DFT results

Pt2TiGe (space group Pmmn) by r²SCAN -> formation energy -0.80 eV per atom
tetragonal HfNb4C5 (space group I4/m, no. 87) by r²SCAN -> magnetic moment 0.00 μB per atom
antiperovskite Sr3PbO by HSE06 with spin-orbit coupling -> narrowing of HSE06's band gap by spin-orbit coupling 0.15 eV, band gap by HSE06 without spin-orbit coupling 0.15 eV
CuCo3O4 (space group C2/m) by r²SCAN+U -> largest atomic moment 2.55 μB, lead of parallel spins over the best other order -32 meV per magnetic atom
monoclinic ZnNiO2 (space group C2/m, no. 12) by r²SCAN+U -> formation energy -1.41 eV per atom
orthorhombic TeS2 (space group P21212, no. 18) by HSE -> computed least direct gap 1.88 eV
hexagonal NiCu6Sn (space group P63/mmc, no. 194) by r²SCAN -> magnetic moment 0.00 μB per atom
trigonal NbV3Cr4Al4(01-14) surface (space group P-3m1, no. 164) by GGA-PBEsol -> surface energy 2.36 J/m²
LiErO2 (space group I41/amd) by HSE -> formation energy -3.07 eV per atom
hexagonal LaPd6Si3 (space group P63/m, no. 176) by r²SCAN -> magnetic moment 0.00 μB per atom
trigonal Fe2AgGe (space group P3, no. 143) by r²SCAN -> volume 14.3 Å³ per atom
monoclinic Ir2AsO5 (space group C2/m, no. 12) by r²SCAN+rVV10 -> formation energy -0.88 eV per atom
monoclinic LaGaWO6 (space group P2/c, no. 13) by r²SCAN -> formation energy -2.67 eV per atom
hexagonal CoTiW2S6 (space group P-6m2, no. 187) by r²SCAN+rVV10 -> formation energy -0.98 eV per atom
CaZn2F6 (space group P-31m) by r²SCAN -> formation energy -3.12 eV per atom
orthorhombic LaBiZnO4 (space group P212121, no. 19) by r²SCAN+rVV10 -> formation energy -2.27 eV per atom
orthorhombic LaWO3 (space group Pnma, no. 62) by HSE -> computed least direct gap 1.79 eV, density 9.39 g/cm³, energy above competing phases 361 meV/atom
orthorhombic BeNiCr2O5 (space group Pbam, no. 55) by r²SCAN -> density 4.94 g/cm³
Cd2Sb2O7 (space group Fd-3m) by HSE -> computed least direct gap 2.33 eV, computed band gap with spin-orbit coupling 2.21 eV
orthorhombic SrLa3Ni2N4 (space group Amm2, no. 38) by GGA-PBEsol -> bulk modulus 110 GPa
Pt3RhO5 (space group P-3m1) by r²SCAN -> volume 12.3 Å³ per atom
monoclinic BiGaO3 (space group Pc, no. 7) by r²SCAN+rVV10 -> density 8.45 g/cm³, energy above competing phases 16 meV/atom, cohesive energy 4.53 eV/atom
monoclinic NiWO4 (space group Pc, no. 7) by r²SCAN+U+rVV10 -> volume 10.9 Å³ per atom; vs measured: NiWO4 (P2/c): volume 10.65 Å³/atom (diffraction)
orthorhombic ordered FeGa0.5Al0.5 (space group Pmmm, no. 47) by r²SCAN with spin-orbit coupling in second variation -> orbital moment of the most magnetic atom in r2SCAN 0.055 μB
trigonal Nb4V3Mn11 (space group P-3m1, no. 164) by r²SCAN (remark: the magnetic order is undecided) -> magnetic moment 0.23 μB per atom
BaSi(PO4)2 (space group C2/m) by r²SCAN -> bulk modulus 90 GPa
triclinic Cu2IrO5 (space group P1, no. 1) by r²SCAN -> volume 10.3 Å³ per atom
tetragonal HfTiMoAu (space group P4/nmm, no. 129) by r²SCAN -> bulk modulus 162 GPa
InGaS3 (space group Cc) by G0W0 from r²SCAN, before the exciton -> computed band gap by G0W0, before the exciton 2.76 eV
orthorhombic AuAl (space group Cmcm, no. 63) by r²SCAN -> computed band gap 0.00 eV; vs measured: AuAl (monoclinic B31, P21/m): band gap 0 eV (metallic, no gap)
calcite-type AlBO3 (space group R-3c) by r²SCAN -> volume 7.9 Å³ per atom; vs measured: volume 7.91 Å³/atom (diffraction)
calcium ferrite-type CaAl2O4 by derived from diffusion Monte Carlo on cohesion (with LDA's fixed nodes) and from the RPA on formation and cohesion (on r²SCAN's orbitals) -> shortfall of the RPA's cohesive energy 0.28 eV per atom